Formula, Space group, Case, Functional, Calculated smallest direct gap [eV], expt.
BiScSe2Te, -, free-standing 2D crystal, AM05, 0.768, -
Ge3Sc2Se3Te3, C2/m, external pressure of 1 GPa, PBE, 0.592, -
MoS2Se2W, Pm, under biaxial strain of -1% in the (001) plane, HSE06, 1.645, "MoS2Se2W (alloy, P63/mmc): optical gap = 1.74 eV (nanostructure, UV-Vis absorbance)"
w-boron arsenide, -, "+2.4% biaxial strain parallel to (0001), zero out-of-plane strain", HSE06@PBE, 2.411, "unstrained BAs (zinc blende, F-43m): smallest direct gap = 4.12 eV (300 K, spectroscopic ellipsometry)"
cubic lead hafnate, -, -, r2SCAN, 2.929, "PbHfO3 (perovskite, Pbam): band gap = 3.4 eV (optical measurement)"
zirconium titanate (ZrTiO4), P-4m2, external pressure of 2 GPa, PBE0, 4.630, "ZrTiO4 (alloy, Pbcn) at ambient pressure: band gap = 3.65 eV (diffuse reflectance at room temperature)"
S5Se3W4, P3m1, -, GFN1-xTB (tight binding), 1.081, -
Cd4Mg2S5Se, P3m1, -, LDA, 1.051, -